Simulation summary

## B-V2O5 in C2/c
r²SCAN results
average volume per atom: 10.2 Å³/atom
experiment: V2O5 (Pmmn): volume 12.91 Å³/atom (diffraction)

## CuHg2ScSe4 in I-4
r²SCAN results
average volume per atom: 26.7 Å³/atom

## Pt2AuCu5 in I4/mmm
PBEsol results
average volume per atom: 13.1 Å³/atom

## In3AlAs4 in Amm2
PET-OMat-S+D3(BJ) (machine-learned potential) results
average volume per atom: 27.0 Å³/atom

## Mo2CoB2 in Immm, (001) plane strained biaxially by +1%
PBEsol results
average volume per atom: 10.2 Å³/atom

## ZrPdNiSi2 in I-4m2
PBEsol results
average volume per atom: 14.5 Å³/atom

## Rb2AcBiS4 in P2/m, under 6 GPa
r2SCAN+SOC results
average volume per atom: 27.6 Å³/atom

## W in Pm-3n, (001) plane strained biaxially by +1.5%
spline MEAM (force field) results
average volume per atom: 16.2 Å³/atom
experiment: unstrained W (Pm-3n): volume 16.42 Å³/atom (diffraction)

## CaInGe in C2/m
SevenNet-0 (machine-learned potential) results
average volume per atom: 25.2 Å³/atom

## LaRh in P21/m
MACE-MPA-0 (machine-learned potential) results
average volume per atom: 24.0 Å³/atom

## LaY2NC2 in P-3m1
AM05 results
average volume per atom: 16.6 Å³/atom

## Cd2ZrO4 in Pbam
PBEsol results
average volume per atom: 12.9 Å³/atom